First-principles data

compound  symmetry  system  functional  remark  result  experiment
AgZn2InSe4  I-42m  -  HISS  -  cell volume per atom 25.1 Å3/atom  -
tetragonal CaMg2Cd2  I4/mmm  -  HSE06  -  average DOS within approximately ±0.2 eV of the Fermi level 0.498 states/eV per atom  -
alpha-VIr  Cmmm  -  MS0  -  average DOS within approximately ±0.2 eV of the Fermi level 0.463 states/eV per atom; mean magnitude of the group velocity on the Fermi surface 3.009 10⁵ m/s  -
rhombohedral Hf2TaN2  R-3m  -  r2SCAN+rVV10  -  average DOS within approximately ±0.2 eV of the Fermi level 0.328 states/eV per atom  -
cubic ZnTe  F-43m  under biaxial strain of -0.5% in the (001) plane  r2SCAN  -  computed minimum direct band gap 1.798 eV  unstrained ZnTe (F-43m): band gap = 2.26 eV
monoclinic Cd3Hg3Se2TeS3  Cm  -  r2SCAN+rVV10  -  ΔE_mix vs. Cm Cd3Hg3Se2Te4 and Cm Cd3Hg3Se2S4 17.37 meV per atom  -
NiPSe  P3m1  -  BEEF-vdW  -  heat of formation -0.08 eV per atom  -
rhombohedral LiIn2BiI6  R3  -  PBEsol  -  C13 5.11 GPa; C33 13.06 GPa; C44 5.10 GPa; VRH Poisson's ratio 0.277; longitudinal sound velocity vl (polycrystalline) 1.849 km/s; shear sound speed (polycrystalline) 1.026 km/s  -
orthorhombic Ti3GeO8  C222  -  HSE06  -  ΔE_mix vs. I41/amd TiO2 and I41/amd GeO2 10.31 meV per atom  -
Ba4Zr3PbO12  Im-3m  +1.6% uniaxial strain along [111]  r2SCAN  -  cell volume per atom 15.2 Å3/atom  -
monoclinic CdSb2S4  C2/m  -  PET-OMat-S+D3(BJ) (machine-learned potential)  -  bulk modulus 28 GPa  -
α-V2O5  Pmmn  -  r2SCAN+D3(BJ)  doubtful  unit-cell parameter c 4.272 angstrom  a = 11.51, c = 4.37 Å (single crystal, on the paper's own axes)
monoclinic Ir4Tl4AlB  C2/m  -  r2SCAN  -  mean bond length between the Tl site and its 9 nearest neighbours 3.012 angstrom  -
orthorhombic ordered In0.5Ga0.5P0.5As0.5  Pmm2  -  PBEsol  without LO-TO splitting  maximum zone-center phonon frequency (no LO-TO splitting) 319 1/cm  -
TiPtSi  P-62m  -  WC  doubtful: it includes the strain energy of another functional's geometry  relative energy vs. the F-43m polymorph -32.93 meV per atom  -
cubic PdGa7  Fm-3m  -  optB86b-vdW  -  heat of formation -0.07 eV per atom  -